Computed values

Calculations on Pb2HgZnS4 (space group Cm) with DFT-PBEsol yield an average volume per atom of 25.1 Å³ per atom.
With DFT-PBEsol, we obtain for Pb2CdS2Se (space group P3m1) an average volume per atom of 24.4 Å³ per atom.
Calculations on Pt2In3Ga (space group P-4m2) with DFT-PBE yield an a-axis lattice constant of 4.488 angstrom, a lattice constant c of 6.393 angstrom, a mass per unit volume of 10.37 g/cm^3, an average nearest-neighbor distance ⟨dNN⟩ of 2.740 angstrom, a minimum first-shell coordination distance d_min of Pt of 2.709 angstrom and a largest Pt–ligand distance in the first coordination shell of 2.802 angstrom.
Calculations on CrVBi2 (space group P-3m1) with SevenNet-0 (machine-learned potential) (remark: doubtful: it relaxed to a cell whose proportions differ from the given one's by over 8%) yield an average volume per atom of 23.1 Å³ per atom.
Calculations on L12 MnPt3 with DFT-PBE yield an a-axis lattice constant of 3.926 angstrom, a mass per unit volume of 17.57 g/cm^3 and an average nearest-neighbor distance ⟨dNN⟩ of 2.776 angstrom. In the lab, MnPt3 (Pm-3m) shows a = 3.9 Å (diffraction).
Calculations on AlGa3N4 (space group P3m1) (-2.25% strain along [11-20], no Poisson relaxation) with DFT-PBE yield a conduction-band effective mass of 0.22 mₑ.
With PET-MAD-S 1.6 (machine-learned potential), we obtain for alpha-quartz silicon(IV) oxide (space group P3221) (uniaxial [0001] strain of +1%) an average volume per atom of 12.7 Å³ per atom. Measurements on unstrained SiO2 (P3221) find a volume of 12.56 Å³/atom (298 K, diffraction).
Calculations on GeSi2O6 (space group C2) (-2% isotropic strain within the (001) plane) with DFT-PBEsol yield a total energy per atom referenced to zero strain of 3.135 meV per atom and an average in-plane stress (σxx + σyy)/2 (tensile > 0) of -1.606 GPa.